DFT results

| crystal | space group | system | measured | functional | theoretical E_g [eV] |
|---|---|---|---|---|---|
| Ga3Ag2Sr | P6/mmm, hexagonal | - | - | LDA | 0.0 |
| ZrHfO2Se2 | Pmm2, orthorhombic | - | - | GW (G₀W₀@PBE) | 1.6 |
| Cu3K2RbP2 | R-3m, rhombohedral | - | - | BLYP | 1.4 |
| anatase TiO2 | I41/amd, tetragonal | -1% (001) biaxial strain | unstrained TiO2 (anatase, I41/amd): band gap = 3.2 eV | r²SCAN | 2.6 |
| SiF2O3S2 | P3121, trigonal | - | - | rev-vdW-DF2 | 2.1 |
| CoVGe2 | P4/nmm, tetragonal | +1% (001) biaxial strain | - | HSE | 0.0 |
| Ga8P4As3Sb | P3m1, trigonal | uniaxial strain ε = +1% along [11-20] | - | optPBE-vdW | 0.0 |
| GeBr3 | R-3, rhombohedral | - | - | rev-vdW-DF2 | 2.4 |
| Ga2Ni2LaMg | P-3m1, trigonal | +2.4% (0001) biaxial strain | - | HSE | 0.0 |
| ZnCd4S5 | R3m, rhombohedral | - | - | HSE | 2.2 |
| Ge2Sn3ZnO6 | P4mm | at 1 GPa | - | DD-PBE0 | 1.3 |
| PtLaSbO6 | P-31c, trigonal | - | - | revM06 | 6.5 |
| B2 PdAl | Pm-3m | - | - | HISS | 0.0 |
| MoVP2 | P-6m2, hexagonal | - | - | r²SCAN | 0.0 |
| Lu6UO12 | R-3 | - | - | HSE | 3.6 |
| Zn3CdO4 | P-4m2, tetragonal | - | Zn3CdO4 (alloy, P63mc): band gap = 2.46 eV (film, near-band-edge luminescence) | rSCAN | 0.7 |